According to r²SCAN, Pr2Ni12Ge7 (P-6) has an energy of formation of -0.44 eV/atom.

According to r²SCAN, InRh<sub>2</sub>S<sub>4</sub> (Fd-3m, cubic) has a bulk modulus of 83 GPa.

According to r²SCAN+U+rVV10, NaLiNi<sub>2</sub>I<sub>2</sub>O<sub>12</sub> (P2, monoclinic) has a shear modulus of 43 GPa and a Young's modulus of 110 GPa.

According to the study of adsorption in HSE06 (starting from r²SCAN's structures), the (1 1 2) facet of ThPt<sub>2</sub>Al<sub>2</sub> (P4/nmm, tetragonal) has an adsorption energy of O by HSE06 of -2.396 eV.

According to HSEsol, HfVO<sub>4</sub> (P2/c, monoclinic) has a volume of 10.0 Å³/atom.

At the r²SCAN, against HSE06's band edges level, the point defect La<sub>Hf</sub> in Ag<sub>2</sub>HfTeO<sub>6</sub> (R3, rhombohedral) shows a defect's acceptor level, above the valence-band top of 1.22 eV and a defect's deepest level, from the nearer band edge of 1.13 eV.

At the r²SCAN level, NaAg<sub>11</sub>V<sub>12</sub>F<sub>72</sub> (C2/m, monoclinic) shows a density of 3.79 g/cm³, an energy above competing phases of 9 meV/atom and a cohesive energy of 4.17 eV/atom.

At the HSE06 level, HgCd2Te2S (Cmc21) shows a calculated least direct gap of 1.18 eV.

At the r²SCAN+rVV10 level, HfAsS (Immm, orthorhombic) shows a density of 8.46 g/cm³, an energy above competing phases of -35 meV/atom, a cohesive energy of 5.65 eV/atom and a states at Fermi level of 0.16 per eV per atom.

Measurements on TaN (phase not stated) find a formation enthalpy of -58.2 kcal/mol (298 K). According to r²SCAN, tantalum(III) nitride (TaN) (Fmmm, orthorhombic) (no spin) has an energy of formation of -1.00 eV/atom.

Measurements on AgInS2 (R-3m) find a volume of 19.76 Å³/atom (diffraction). At the r²SCAN+rVV10 level, silver indium disulfide (AgInS<sub>2</sub>) (P-4m2, tetragonal) shows a volume of 24.2 Å³/atom.

According to r²SCAN+D4, the (0001) facet of aluminium sulphide (Al<sub>2</sub>S<sub>3</sub>) (R-3m, rhombohedral) has an ionization energy of 7.19 eV.

According to r²SCAN, the (0 1 1) facet of Ba<sub>24</sub>Sr<sub>11</sub>CuO<sub>36</sub> (Pm, monoclinic) has a surface energy of 0.44 J/m2.

According to r²SCAN, the (11-20) facet of TiVO<sub>3</sub> (R3c, rhombohedral) (remark: on (11−20), C next to V, O to Ti and V) has an energy of CO2's fragments side by side in r2SCAN of -2.01 eV.

According to r²SCAN, the point defect He<sub>i</sub> in pyrite-type nickel diphosphide (remark: in a cell of 24 atoms) has a binding energy of one added He atom of -3.21 eV and a volume that one added He atom takes up of 6.7 Å³.

According to r²SCAN, the neutral point defect V<sub>Mg</sub> in Mg<sub>2</sub>IrGa (Fm-3m, cubic) has a change of the net moment by a vacancy of 0.00 μB.

According to r²SCANh, LaZn<sub>3</sub>As<sub>3</sub> (Pnma, orthorhombic) has a net moment of 0.00 μB/atom.

According to PBEsol, the (1 3 0) facet of Sc<sub>5</sub>Pd<sub>2</sub>Ga<sub>5</sub> (Immm, orthorhombic) (remark: perhaps lowered by a distortion) has a surface energy of 1.39 J/m2.

At the r²SCAN level, Hf<sub>2</sub>CAs (P6<sub>3</sub>/mmc, hexagonal) shows a net moment of 0.00 μB/atom.

At the a hybrid's calculation of manganese's light (HSE06 ΔSCF on r²SCAN+U's structure, scaled to measurement) level, ZnHfN<sub>2</sub> (P3m1, trigonal) shows an energy of Mn²⁺'s emission of 1.841 eV.

At the r²SCAN+U level, Mg2Cr3O8 (P63mc) shows a net moment of 0.46 μB/atom.

According to r²SCAN, Cs<sub>8</sub>Mg<sub>4</sub>MoO<sub>4</sub>(SeO<sub>4</sub>)<sub>7</sub>·24H<sub>2</sub>O (P1, triclinic) has a net moment of 0.00 μB/atom.

At the HSE06 level, Ra<sub>3</sub>Er<sub>2</sub>O<sub>5</sub>Cl<sub>2</sub> (I4/mmm, tetragonal) (remark: 4f levels left out) shows a calculated band gap of 5.25 eV.

At the HSE06 level, LaGd<sub>3</sub>Ta<sub>12</sub>O<sub>36</sub> (Cm, monoclinic) shows a calculated band gap with spin-orbit coupling of 4.79 eV.